* BiCuSe2 [Fd-3m]: r2SCAN+rVV10 magnetic moment per atom 0.00 μ_B/atom
* GeMoO4 [C2/m]: DFT-r2SCAN shear modulus μ 126 GPa, modulus of elasticity 326 GPa
* ordered Na<sub>0.5</sub>Li<sub>0.5</sub>BC [P-6m2]: DFT-r2SCAN shear modulus μ 112 GPa, modulus of elasticity 269 GPa
* Zn<sub>3</sub>GaO<sub>4</sub> [I-42m]: DFT-r2SCAN density ρ 5.62 g/cm³, decomposition energy ΔE<sub>d</sub> (compound minus competing phases) 131 meV per atom, cohesive energy 3.86 eV atom⁻¹, DOS(E<sub>F</sub>) 0.10 per eV per atom
* Hg<sub>3</sub>V<sub>2</sub>O<sub>6</sub> [P2<sub>1</sub>/c]: an optimally tuned hybrid (PBE-based, with a spin-orbit correction) theoretical optimally tuned hybrid-functional separation between the lowest direct gap and the fundamental gap 0.10 eV
* ordered Ba<sub>2.5</sub>Ca<sub>0.5</sub>GaN<sub>3</sub> [P1]: r2SCAN with the gap of HSE06, with independent particles extinction coefficient k of the film at 193 nm 1.16, thin-film refractive index (n) at λ = 193 nm 2.01
* MgZn3O4 [Pmn21]: DFT-r2SCAN m*<sub>DOS</sub>,e 0.26 m_e, hole density-of-states effective mass 3.65 m_e, minimum energy separation to the next conduction band for states near the CBM 4.16 eV, smallest principal value of the conduction-band effective mass tensor 0.27 m_e, heaviest principal electron mass 0.27 m_e, splitting between the spin-up and spin-down conduction band minima 0.00 eV
* Ca<sub>3</sub>SbBO<sub>3</sub> [P6<sub>3</sub>/mmc], (11-28) surface plane: DFT-r2SCAN surface energy 0.91 J/m2
* CaHfTeO<sub>6</sub> [P312], wavelength: 193, thickness: 2000, diameter: 80, bias: 5, gap: HSE06, bands: semilocal: a photodiode's simulation (drift-diffusion, with HSE06's gap and AMSET on r2SCAN's bands) photodiode cut-off frequency 3.28 GHz, QE at 193 nm 100 %, bandwidth-efficiency product 3.28 GHz, photocurrent density at saturation 271.8 A/cm²
* C14 MoBe2 [P63/mmc]: DFT-PBEsol shear modulus μ 158 GPa, modulus of elasticity 377 GPa
* InSb<sub>3</sub>O<sub>6</sub> [I-42m]: r2SCAN+rVV10 density ρ 6.33 g/cm³, decomposition energy ΔE<sub>d</sub> (compound minus competing phases) 50 meV per atom, cohesive energy 4.33 eV atom⁻¹
* IrGaSi [Aea2]: DFT-HSE06 theoretical band gap 0.65 eV
* PbSn<sub>3</sub>Se<sub>4</sub> [P2<sub>1</sub>/m], temperature: 900, bands: hse06, carriers: electrons, doping: 19: strained cells' levels (r2SCAN, without spin-orbit coupling) electron DP constant 4.3 eV
* HgTe<sub>3</sub> [Im-3m], (211) surface plane: r2SCAN+rVV10 surface energy 0.38 J/m2
* TiW<sub>2</sub>Re [F-43m]: a learned potential, on a structure that the potential relaxed and DFT didn't V<sub>MLIP</sub> (MLIP-relaxed geometry, not DFT-relaxed) 15.36 Å³/atom, formation energy from a machine-learning potential on its own relaxed structure without DFT relaxation -0.193 eV atom⁻¹, ML-potential decomposition energy (negative if stable, structure relaxed by the potential and not by DFT) 35 meV per atom
* Sc<sub>2</sub>ReTc<sub>3</sub> [P6<sub>3</sub>/mmc]: DFT-r2SCAN volume per atom 16.9 Å³/atom
* Mg3Cu8Sn [R3m]: DFT-r2SCAN principal plasma energy ratio ħω_p,mid/ħω_p,max 0.92, α<sub>sol</sub> (flat surface) 28 %, luminous transmittance in daylight (10 nm film) 23 %, plasmonic quality factor −ε<sub>1</sub>/ε<sub>2</sub> at 800 nm 0.50, R at 800 nm 64 %, reflectance difference between polarizations at 800 nm 10 points
* Hf<sub>3</sub>Ti<sub>2</sub>SiO<sub>12</sub> [I4<sub>1</sub>/a]: DFT-r2SCAN bulk modulus B 229 GPa
* (NO)(B2F7) [P1], (01-1) surface: r2SCAN+rVV10 surface energy 0.16 J/m2
* NiCu<sub>3</sub> [Pm-3m]: DFT-r2SCAN λ⟨ω²⟩ (r2SCAN, with any SOC correction) 51 meV², logarithmic average phonon frequency ω<sub>log</sub> 18.3 meV
* CsInSb4 [Pnma], temperature: 600, bands: hse06, carriers: electrons, doping: 19: r2SCAN's bands fitted to HSE06's (with spin-orbit coupling) bandgap of the input band structure (HSE06 with SOC) 0.62 eV
* AlBO3 [Cc]: DFT-HSE06 magnetic moment per atom 0.00 μ_B/atom
* Rh2O3 [Pbcn]: DFT-r2SCAN shear modulus μ 124 GPa, modulus of elasticity 320 GPa
* K<sub>2</sub>S<sub>2</sub>O<sub>6</sub> [P321]: DFT-r2SCAN density ρ 2.28 g/cm³, decomposition energy ΔE<sub>d</sub> (compound minus competing phases) 27 meV per atom, cohesive energy 4.24 eV atom⁻¹; vs measured: density = 2.278 g/cm³ (trigonal)
* BeSiSe<sub>3</sub> [Cc]: r2SCAN+rVV10 E<sub>f</sub> -0.60 eV atom⁻¹
* Tl<sub>2</sub>ZnSiTe<sub>4</sub> [I-42m]: DFT-HSE06 theoretical min. direct gap 0.88 eV
* La<sub>3</sub>Ti<sub>2</sub>Ge<sub>2</sub>Si<sub>2</sub>N<sub>11</sub> [P4<sub>2</sub>bc]: DFT-r2SCAN E<sub>f</sub> -1.30 eV atom⁻¹
* Ti2WO6 [P-31m]: r2SCAN+U volume per atom 10.7 Å³/atom
* In<sub>8</sub>Hf<sub>2</sub>O<sub>15</sub> [C2/c], wavelength: 633, thickness: 10: DFT-r2SCAN lowest plasma energy E<sub>p</sub> over electric-field directions 2.49 eV, principal plasma energy ratio ħω_p,mid/ħω_p,max 0.93, transparency bandwidth above the lowest plasmon energy 0.00 eV, R at 633 nm 4 %, plasmonic quality factor −ε<sub>1</sub>/ε<sub>2</sub> at 633 nm 0.00, CIELAB L* 28
* TlTiO(AsO<sub>4</sub>) [Pna2<sub>1</sub>]: r2SCAN+U theoretical band gap 3.27 eV
* ordered K<sub>1.5</sub>Na<sub>0.5</sub>MoO<sub>4</sub> [P-3m1]: r2SCAN+rVV10 volume per atom 16.4 Å³/atom; vs measured: K1.5Na0.5MoO4 (C2/c): volume = 17.14 Å³/atom (290 K, diffraction)
* PbSnGe<sub>2</sub>Te<sub>4</sub> [Cm]: r2SCAN+rVV10 magnetic moment per atom 0.00 μ_B/atom